Simulation summary

Within r2SCAN+U, Sr2CuFeO5 [Pmmm] is found to have a largest atomic moment of 3.59 μB, a magnetisation of 0.45 T, a size of the spin polarisation at Fermi level of 35 % and a lead of parallel spins over the best other order of 20 meV per magnetic atom.
Within r2SCAN, Eu₂BiO₂ [I4/mmm] (remark: the magnetic order is undecided) is found to have a largest atomic moment of 6.15 μB, a magnetisation of 1.29 T, a size of the spin polarisation at Fermi level of 89 % and a lead of parallel spins over the best other order of 0.0 meV per magnetic atom.
CrB-type LaGa was studied in r2SCAN+rVV10 (remark: the magnetic order is undecided), where its largest atomic moment equals 0.04 μB, its magnetisation equals 0.02 T, its size of the spin polarisation at Fermi level equals 47 % and its lead of parallel spins over the best other order equals 0.9 meV per magnetic atom.
UCoBi₂ [P4/nmm] was studied in r2SCAN (remark: the magnetic order is undecided), where its largest atomic moment equals 2.52 μB, its magnetisation equals 0.00 T, its size of the spin polarisation at Fermi level equals 0.0 % and its lead of parallel spins over the best other order equals -64 meV per magnetic atom.
La₃Hf₅Be₁₂ [R3̄m] was studied in r2SCAN, where its largest atomic moment equals 0.26 μB, its magnetisation equals 0.02 T, its size of the spin polarisation at Fermi level equals 3 % and its lead of parallel spins over the best other order equals 39 meV per magnetic atom.
AcPtSn [P6₃/mmc] was studied in r2SCAN+rVV10, where its largest atomic moment equals 0.09 μB, its magnetisation equals 0.05 T, its size of the spin polarisation at Fermi level equals 36 % and its lead of parallel spins over the best other order equals 4 meV per magnetic atom.
Fe₂AsS₃ [P2₁] was studied in r2SCAN, where its largest atomic moment equals 0.64 μB, its magnetisation equals 0.00 T and its lead of parallel spins over the best other order equals -7 meV per magnetic atom.
Within r2SCAN, Rb₅GdO₄ [Pmmn] (remark: the magnetic order is undecided) is found to have a largest atomic moment of 6.81 μB, a magnetisation of 0.32 T and a lead of parallel spins over the best other order of 0.0 meV per magnetic atom.
NpIrP [I41md] was studied in r2SCAN, where its largest atomic moment equals 3.53 μB, its magnetisation equals 0.00 T, its size of the spin polarisation at Fermi level equals 0.0 % and its lead of parallel spins over the best other order equals -6 meV per magnetic atom.
Within r2SCAN, Gd₂CuO₄ [I4/mmm] is found to have a largest atomic moment of 6.85 μB, a magnetisation of 0.00 T and a lead of parallel spins over the best other order of -27 meV per magnetic atom.
Within r2SCAN, Sr₂MnIrGe₂ [P4̄m2] is found to have a largest atomic moment of 3.36 μB, a magnetisation of 0.23 T, a size of the spin polarisation at Fermi level of 11 % and a lead of parallel spins over the best other order of 6 meV per magnetic atom.
UAu₂Sn [I4/mmm] was studied in r2SCAN, where its largest atomic moment equals 2.48 μB, its magnetisation equals 0.00 T, its size of the spin polarisation at Fermi level equals 0.0 % and its lead of parallel spins over the best other order equals -42 meV per magnetic atom.
Within r2SCAN+rVV10, Mn(OH)₂·2H₂O [C2/m] is found to have a largest atomic moment of 2.49 μB and a magnetisation of 0.45 T.
EuSn₂P₂ [P3̄m1] was studied in r2SCAN (remark: the magnetic order is undecided), where its largest atomic moment equals 6.79 μB, its magnetisation equals 0.00 T, its size of the spin polarisation at Fermi level equals 0.0 % and its lead of parallel spins over the best other order equals -1 meV per magnetic atom.
Within r2SCAN, NdMnSbO [P4/nmm] (remark: 4f moments left out) is found to have a largest atomic moment of 4.05 μB, a magnetisation of 0.00 T and a lead of parallel spins over the best other order of -345 meV per magnetic atom.
Ni₃AgGe [P3̄] was studied in r2SCAN+rVV10 (remark: the magnetic order is undecided), where its largest atomic moment equals 0.07 μB, its magnetisation equals 0.02 T, its size of the spin polarisation at Fermi level equals 33 % and its lead of parallel spins over the best other order equals 0.0 meV per magnetic atom.
Within r2SCAN, Mg2Zr [P63/mmc] is found to have a largest atomic moment of 0.86 μB, a magnetisation of 0.24 T, a size of the spin polarisation at Fermi level of 17 % and a lead of parallel spins over the best other order of 54 meV per magnetic atom.
HfBeBi [P4/nmm] was studied in r2SCAN+rVV10 (remark: the magnetic order is undecided), where its largest atomic moment equals 0.15 μB, its magnetisation equals 0.06 T, its size of the spin polarisation at Fermi level equals 15 % and its lead of parallel spins over the best other order equals 0.0 meV per magnetic atom.
Co7Al8 [P4/m] was studied in BEEF-vdW (remark: the magnetic order is undecided), where its largest atomic moment equals 0.30 μB, its magnetisation equals 0.00 T, its size of the spin polarisation at Fermi level equals 0.0 % and its lead of parallel spins over the best other order equals -3 meV per magnetic atom.
Within r2SCAN, SrMgNi₄ [F4̄3m] is found to have a largest atomic moment of 0.42 μB, a magnetisation of 0.19 T, a size of the spin polarisation at Fermi level of 61 % and a lead of parallel spins over the best other order of 15 meV per magnetic atom.
Within r2SCAN, AcBeGe [I41md] is found to have a largest atomic moment of 0.13 μB, a magnetisation of 0.11 T, a size of the spin polarisation at Fermi level of 47 % and a lead of parallel spins over the best other order of 53 meV per magnetic atom.
Within r2SCAN, Co₂B [I4/mcm] is found to have a largest atomic moment of 1.43 μB, a size of the spin polarisation at Fermi level of 47 % and a lead of parallel spins over the best other order of 46 meV per magnetic atom. Measurements on it find an ordered moment of 0.8 μB (tetragonal CuAl2-type, for Co).
BaSrFe₂O₆ [P4/mmm] was studied in r2SCAN (remark: the magnetic order is undecided), where its largest atomic moment equals 3.23 μB, its magnetisation equals 0.79 T, its size of the spin polarisation at Fermi level equals 54 % and its lead of parallel spins over the best other order equals 3 meV per magnetic atom.
Gd₂MgNi₂ [P4/mbm] was studied in r2SCAN (remark: the magnetic order is undecided), where its largest atomic moment equals 7.10 μB and its size of the spin polarisation at Fermi level equals 0.0 %.
RuSn [P6/mmm] was studied in r2SCAN (remark: the magnetic order is undecided), where its largest atomic moment equals 0.91 μB, its magnetisation equals 0.00 T, its size of the spin polarisation at Fermi level equals 0.0 % and its lead of parallel spins over the best other order equals -1 meV per magnetic atom.
V₅Ge₃ [I4/mcm] was studied in r2SCAN, where its largest atomic moment equals 1.05 μB, its magnetisation equals 0.00 T, its size of the spin polarisation at Fermi level equals 0.0 % and its lead of parallel spins over the best other order equals -20 meV per magnetic atom.
Pr₄Mg₄H [P4/mmm] was studied in r2SCAN (remark: 4f moments left out; the magnetic order is undecided), where its largest atomic moment equals 0.09 μB, its magnetisation equals 0.01 T, its size of the spin polarisation at Fermi level equals 12 % and its lead of parallel spins over the best other order equals 3.9 meV per magnetic atom.
LaUO4 [R-3m] was studied in r2SCAN, where its largest atomic moment equals 0.85 μB, its magnetisation equals 0.00 T and its lead of parallel spins over the best other order equals -2 meV per magnetic atom.
Eu₂Co₂SiN [Immm] was studied in r2SCAN (remark: the magnetic order is undecided), where its largest atomic moment equals 6.59 μB, its magnetisation equals 1.32 T, its size of the spin polarisation at Fermi level equals 64 % and its lead of parallel spins over the best other order equals -9 meV per magnetic atom.
Within r2SCAN, NiPaTe [P4/nmm] (remark: the magnetic order is undecided) is found to have a largest atomic moment of 0.49 μB, a magnetisation of 0.00 T, a size of the spin polarisation at Fermi level of 0.0 % and a lead of parallel spins over the best other order of 0.0 meV per magnetic atom.
rhombohedral perovskite LaCuO₃ was studied in r2SCAN, where its largest atomic moment equals 0.71 μB, its magnetisation equals 0.00 T and its lead of parallel spins over the best other order equals -90 meV per magnetic atom.
Within r2SCAN+U, TlMnSbO₅ [P1] is found to have a largest atomic moment of 3.30 μB, a magnetisation of 0.00 T, a size of the spin polarisation at Fermi level of 0.0 % and a lead of parallel spins over the best other order of -13.6 meV per magnetic atom.